{"compound": "HfNbPtS6", "space_group": "P3m1", "system": "+1% uniaxial strain along [11-20]", "method": "r2SCAN+D3(BJ)", "D(E) averaged from about 0.2 eV below to about 0.2 eV above E_F [states/eV per atom]": 0.263, "strain energy E_s [meV/atom]": 0.908, "σ (uniaxial, tension positive) [GPa]": 1.512}
{"compound": "Cu₂HgGeS₄", "space_group": "Pmn2₁", "system": "at a pressure of 12 GPa", "observed": "Cu2HgGeS4 (I-42m) at ambient pressure: volume = 19.84 Å³/atom (diffraction)", "method": "DFT (r2SCAN)", "volume per atom [Å3/atom]": 17.7}
{"compound": "Sr₄SbAsBr₂", "space_group": "I4̄m2", "method": "hybrid DFT (HSE06)", "computed band gap [eV]": 1.75}
{"compound": "Ag2ZrSe3", "space_group": "Cmc21", "method": "TASK", "computed band gap [eV]": 1.21}
{"compound": "Sr4AuCd3", "space_group": "Pmm2", "method": "HSE12", "computed band gap [eV]": 0.00}
{"compound": "Zr₄Pt₂NiPd", "space_group": "P1", "system": "P1 atomic arrangement with 56% mixed pairs", "method": "DFT-PBEsol", "computed band gap [eV]": 0.00}
{"compound": "Y₂AsBi", "space_group": "P4/mmm", "method": "BLYP", "B_0 [GPa]": 60}
{"compound": "TiS₂O₆", "space_group": "P3̄m1", "method": "rev-vdW-DF2", "remark": "doubtful", "electron effective mass [m0]": 1.63}
{"compound": "MgPtNiIn", "space_group": "F4̄3m", "method": "PET-OMat-S (machine-learned potential)", "remark": "without LO-TO splitting", "top zone-centre optical mode [cm⁻¹]": 261}
{"compound": "Ba₂TaGeO₆", "space_group": "P4/mmm", "method": "DFT (r2SCAN)", "C33 [GPa]": 146.6, "C44 [GPa]": 95.25, "Poisson's ratio (Voigt–Reuss–Hill average)": 0.213, "aggregate compressional wave velocity V_P [km/s]": 5.728, "v_t (polycrystal) [km/s]": 3.459, "elastic-constant Debye temperature T_D [K]": 476.5}
{"compound": "La2Cu2Au3", "space_group": "C2/m", "system": "at 3 GPa", "method": "DFT (r2SCAN)", "length of lattice vector a [Å]": 10.07, "length of lattice vector b [Å]": 4.147, "unit-cell edge length c [Å]": 7.267, "volumetric mass density [g/cc]": 11.66, "average nearest-neighbor distance [Å]": 2.768, "min. Cu–1NN distance [Å]": 2.698}
{"compound": "NaCaHfNbO₆", "space_group": "F4̄3m", "system": "fixed NaSrHfNbO₆ cell", "method": "mBJ", "remark": "doubtful", "hole effective mass (harmonic mean over directions) [m0]": 1.753}
{"compound": "Ti₆MoFe", "space_group": "I4/mmm", "method": "rMS-RPBEl", "remark": "doubtful: it includes the strain energy of another functional's geometry", "E_f [eV atom⁻¹]": -0.06}
{"compound": "Pb₃Sn₃S₄Se₂", "space_group": "P3m1", "method": "DFT (r2SCAN)", "remark": "doubtful: the cells may differ in a second way, such as a distortion that only some of them made, so their differences needn't come from the stated change", "volume per atom [Å3/atom]": 26.7}
{"compound": "W3S2Se2Te2", "space_group": "P3m1", "system": "-2% biaxial strain in the (0001) plane", "method": "HSE12s", "remark": "doubtful: the gap is so narrow that the bands may be crossed or inverted", "computed band gap [eV]": 0.14}
{"compound": "Ni₈SbP₂", "space_group": "C2/m", "method": "DFT (r2SCAN)", "E_f [eV atom⁻¹]": -0.33}
{"compound": "VAg3", "space_group": "P63/mmc", "method": "SevenNet-0 (machine-learned potential)", "volume per atom [Å3/atom]": 17.2}
{"compound": "Ta2W4Mo", "space_group": "R-3m", "system": "+2.4% uniaxial strain along [0001], other dimensions held", "method": "EAM (force field)", "strain energy E_s [meV/atom]": 11.69, "σ (uniaxial, tension positive) [GPa]": 9.288}
{"compound": "BaZrN₂", "space_group": "P4/nmm", "system": "[001] axis strained uniaxially by -1.5%", "method": "DFT (r2SCAN)", "volume per atom [Å3/atom]": 18.1}
{"compound": "Sr₁₀N₄SeS₃", "space_group": "P1", "system": "biaxially strained by -1% in the (010) plane", "method": "hybrid DFT (HSE06)", "distance from sulfur to the furthest atom in its first coordination sphere [Å]": 3.158, "strain component in the direction normal to (010) [%]": 0.535}
{"compound": "RhNiPt₂Al₄", "space_group": "Imm2", "system": "[010] axis strained uniaxially by -2.4%", "method": "hybrid DFT (HSE06)", "D(E) averaged from about 0.4 eV below to about 0.4 eV above E_F [states/eV per atom]": 0.323}
{"compound": "Au2Pb3", "space_group": "P63/mmc", "system": "+0.5% biaxial strain in the (0001) plane", "method": "MS-PBEl", "D(E) averaged from about 0.2 eV below to about 0.2 eV above E_F [states/eV per atom]": 0.493}
{"compound": "TaV₇", "space_group": "I4/mmm", "method": "PET-MAD-S 1.6 (machine-learned potential)", "B_0 [GPa]": 142}
{"compound": "GeCO₄", "space_group": "I4̄", "method": "QSGW", "E_onset (α = 10 μm⁻¹) [eV]": 10.15, "R(589 nm) [%]": 5.044, "refractive index n (λ = 589 nm)": 1.579, "extinction coefficient κ (λ = 589 nm)": 0.000, "refractive index n (λ = 193 nm)": 1.671, "extinction coefficient κ (λ = 193 nm)": 0.000}